crystal & space group & measured & theory & atomic volume [Å³ per atom] \\
\hline
RbNaLiAsCl$_{6}$ & R3 & - & SevenNet-l3i5+D3(BJ) (machine-learned potential) & 28.3 \\
CaAg$_{2}$Ga & Pnma & - & r2SCAN meta-GGA & 20.8 \\
Y$_{2}$Pt$_{6}$Si & C2/m & - & PET-MAD-S 1.6 (machine-learned potential) & 17.7 \\
V$_{2}$OH$_{4}$ & C2/m & - & HISS & 6.7 \\
Zn$_{5}$NiSe$_{8}$ & F$\bar{4}$3m & - & DFT (PBEsol) & 20.3 \\
Ca$_{6}$VS$_{7}$O & I4mm & - & DFT (PBEsol) & 22.4 \\
BaZn2AlGe & I4mm & - & r²SCAN+SOC & 22.0 \\
LaAg & Pnma & LaAg (Pm-3m): volume = 26.58 Å³/atom (diffraction) & r2SCAN meta-GGA & 28.6 \\